Calculated properties

According to MACE-MPA-0 (machine-learned potential), B3 AlP ((110) biaxial strain, ε = -0.5%) has a volume per atom of 21 Å3/atom.
According to LDA, Cd2FeClBr5 (P3m1, no. 156) (-2.25% (0001) biaxial strain, out-of-plane dimension fixed) has a density of states within about 0.2 eV of the Fermi energy of 0.552 states/eV per atom, a spin polarization near the Fermi level of -100 % and a highest spin magnetic moment among all atomic sites of 3.346 Bohr magnetons.
At the Stillinger-Weber (force field) level, CdZn3S4 (P3m1) (+0.8% uniaxial strain along [0001]) shows an energy difference ΔE with respect to the unstrained lattice of 0.373 meV atom⁻¹ and a stress along the uniaxial loading direction (positive for tension) of 0.702 GPa.
According to PBE, Ti7IrSi8 (Pm, no. 6) ((001) biaxial strain, ε = -1%) has a density of states within about 0.4 eV of the Fermi energy of 0.490 states/eV per atom.
According to PBEsol, ordered Ge0.875Si0.125 (Cmm2, no. 35) ((001) biaxial strain, ε = +1%) has an energy difference ΔE with respect to the unstrained lattice of 2.112 meV atom⁻¹ and an average in-plane stress (tensile positive) of 1.566 GPa.
According to PBEsol, ordered Ga0.5Al1.5S3 (Cm, no. 8) has an effective mass of electrons of 0.46 m_0.
At the PBE level, rutile SnO2 (P42/mnm) (-1% biaxial strain in the (001) plane) shows a volume per atom of 12 Å3/atom. Experiment gives unstrained SnO2 (P42/mnm) a volume of 11.92 Å³/atom (diffraction).
According to rSCAN, ordered W0.5Mo0.5S3 (P4/mmm, no. 123) (pressurized to 4 GPa) (remark: doubtful) has a density of states within about 0.2 eV of the Fermi energy of 0.568 states/eV per atom.
At the rev-vdW-DF2 level, FeZnTe2 (P-4m2, no. 115) shows a unit cell dimension a of 4.041 Å, a unit-cell parameter c of 6.090 Å, a ρ of 6.287 g/cm³, an average nearest-neighbor distance ⟨dNN⟩ of 2.660 Å, a distance from iron to the closest atom in its first coordination shell of 2.660 Å and a distance from Fe to its farthest first-shell neighbor of 2.857 Å.
According to r²SCAN, HfZr4NbN6 (Cm, no. 8) ((001) biaxial strain, ε = -1.5%) has a distance from Nb to its farthest first-shell neighbor of 2.331 Å and a lattice strain Δd/d0 of the (001) planes of 1.049 %.
According to PBE, LuFe4B (P6/mmm, no. 191) has a magnetization M of 1.3 μB per atom. Experimentally, LuFe4B (P6/mmm) has a saturation moment per atom of 0.87 μB (CeCo4B type, 4.2 K).
At the PBEsol level, In2PCl (R-3m, no. 166) shows a density of states within about 0.2 eV of the Fermi energy of 0.382 states/eV per atom and an average vF of 5.744 10⁵ m/s.
According to LDA, YInN2 (P2_1/m, no. 11) has a directional harmonic mean hole mass ⟨1/mh*⟩⁻¹ of 0.760 m_0.
At the PBEsol level, ordered Mg0.5Cd0.5CuO2 (Pm, no. 6) (applied [010]–[100] shear of +2.4%) shows a density of states within about 0.2 eV of the Fermi energy of 0.660 states/eV per atom, a spin polarization near the Fermi level of -3.27 %, a highest spin magnetic moment among all atomic sites of 0.434 Bohr magnetons and a shear stress of 0.538 GPa.
At the PBE level, LiScS2 (R-3m) (-1% biaxial strain in the (0001) plane) shows a lowest zone-center optical phonon frequency (negative if imaginary) of 186.3 cm^-1.
At the r²SCAN+D3(BJ) level, AgNSe2 (Imm2, no. 44) shows an enthalpy of formation of 0.5 eV/atom.
At the PBEsol level, ZrN (Fm-3m) (at 9 GPa) shows a unit cell dimension a of 4.504 Å, a ρ of 7.649 g/cm³, an average nearest-neighbor distance ⟨dNN⟩ of 2.252 Å and an average nearest-neighbor distance at the 6-coordinate Zr site of 2.252 Å. Measurements on ZrN (Fm-3m) at ambient pressure find a density of 7.1 g/cm³. Measurements on ZrN (NaCl type, Fm-3m) at ambient pressure find a = 4.58 Å.
According to GLLB-SC, a 2D sheet of ordered InGa0.5Al0.5Se3 (isotropic in-plane strain of +6%) has a calculated energy gap of 2.3 eV.
According to r²SCAN, SrV2P4O14 (P-1, no. 2) (+1.5% strain applied along the [010] axis) has a highest spin magnetic moment among all atomic sites of 1.866 Bohr magnetons.
According to LDA, PtReSe4 (P3m1, no. 156) (pressurized to 3 GPa) has a magnetization M of 0.1 μB per atom.
According to PBEsol, a 2D sheet of ZrTe5 (isotropic in-plane strain of +0.8%) has an energy difference ΔE with respect to the unstrained lattice of 1.125 meV atom⁻¹ and an avg. in-plane σ2D (tension > 0) of 0.571 N/m.
According to PBE+U, InCo3Ga2O9 (Cmcm, no. 63) has a magnetization M of 0.0 μB per atom.
At the optB86b-vdW level, Ta3Nb2N5 (Amm2) (remark: doubtful: it includes the strain energy of another functional's geometry) shows an enthalpy of formation of -1.3 eV/atom.
At the MACE-MPA-0 (machine-learned potential) level, Ga4Al3As7 (Cm, no. 8) (Cm ordering, 48% unlike pairs) shows a G_VRH of 34.20 GPa, a Young's modulus (Voigt–Reuss–Hill average) of 88.73 GPa, a ν (Hill average) of 0.297, a Vickers hardness HV from an empirical formula of 5.164 GPa, a polycrystalline longitudinal sound velocity of 5.157 km/s and a vt (polycrystal) of 2.770 km/s.